Simulation summary

## YCuS2 (space group P3m1), on the lattice of YCuSe2
hybrid DFT (HSE06) results
⟨d_NN⟩: 2.525 Å
average distance from the S site to the atoms in its nearest-neighbour shell: 2.527 Å

## AuAg (space group R-3m)
PET-OMAD-S (machine-learned potential) results
bulk modulus B_0: 138 GPa

## LaLuNb2O8 (space group Cm), biaxial ε_∥ = +2%, (001) plane
DFT-PBEsol results
cell volume per atom: 13.5 Å3/atom

## ordered In0.5Ga0.5Bi (space group P-4m2)
DFT (r2SCAN) results
remark: without LO-TO splitting
highest Γ-point phonon frequency: 177 cm-1

## Mo2Co3Pt (space group P-6m2)
EAM (force field) results
Voigt–Reuss–Hill shear modulus: 29.42 GPa
Hill Young's modulus E_H: 83.06 GPa
C11: 208.1 GPa
C12: 181.3 GPa
C13: 102.0 GPa
C33: 231.8 GPa

## AlZn (space group Cm), on the lattice of AlCu
DFT (r2SCAN) results
bulk resistivity at room temperature: 4.2 micro-ohm cm

## Rh2CuAl (space group P4/mmm)
DFT-PBEsol results
ρ × λ (directional average): 7.855 10⁻¹⁶ Ω m²
(ρλ)_ab: 8.292 10⁻¹⁶ Ω m²
product of resistivity and electron mean free path along the c direction: 7.104 10⁻¹⁶ Ω m²
ν (Hill average): 0.321
polycrystalline longitudinal elastic wave velocity v_l: 5.913 km s⁻¹
polycrystalline transverse sound velocity: 3.038 km s⁻¹

## Au2HgSiS4 (space group I-42m)
DFT-PBEsol results
remark: without LO-TO splitting
highest Γ-point phonon frequency: 466 cm-1

## Zn3SnS2Se2 (space group Cmmm)
DFT-PBEsol results
bulk modulus B_0: 79 GPa

## Ag2InGaSe4 (space group I-4)
DFT (r2SCAN) results
calculated electronic band gap: 0.62 eV
experimental value: AgGa0.5In0.5Se2 (alloy, I-42d): band gap 1.4 eV (optical transmission edge)

## Ba2CuAg3O4 (space group C2/m)
DFT-PBEsol results
polycrystalline longitudinal elastic wave velocity v_l: 3.743 km s⁻¹
polycrystalline transverse sound velocity: 1.736 km s⁻¹
Debye temperature Θ_D from the average sound velocity: 224.2 K

## Ir2Ni (space group P-3m1), uniaxial strain ∥ [11-20]: +2%
r²SCAN+rVV10 results
magnetic moment: 0.18 μB per atom